Formula & Space group & measured & Functional & Remark & Result \\
\hline
L21 Cu$_{2}$NiSn & - & - & r²SCAN & - & cohesive energy (E$_{c}$) 3.83 eV atom⁻¹ \\
Pd(IO$_{3}$)$_{2}$ & Pbca, no. 61 & - & revPBE & it relaxed far from the starting structure & heat of formation -0.13 eV atom⁻¹ \\
Na$_{2}$Ti$_{6}$O$_{13}$ & C2/m, no. 12 & band gap 3.5 eV (powder) & PBE+D3 & - & computed E$_{g}$ 3.05 eV \\
ilmenite-type MgTiO$_{3}$ & - & bulk modulus 161 GPa (single crystal, high-pressure single-crystal X-ray diffraction) & optB88-vdW, under hydrostatic pressure & - & compression modulus 167 GPa \\
Ba$_{2}$ZnV$_{2}$O$_{8}$ & P2$_{1}$/c, no. 14 & volume 15.12 Å³/atom (diffraction) & r²SCAN & - & mean atomic volume 15.2 Å³/atom \\
zinc-blende HgSe & - & highest zone-centre phonon 133 cm⁻¹ (90 K, Raman scattering) & LAK & without LO-TO splitting & maximum zone-center phonon frequency (no LO-TO splitting) 96 1/cm \\
LiV3O8 & P21/m & - & rVV10 & - & computed E$_{g}$^dir 1.83 eV \\
orthorhombic PdSe$_{2}$ & - & band gap 0.4 eV (orthorhombic, polycrystal, thermal gap, p-type) & MS2 & - & computed E$_{g}$ 0.50 eV \\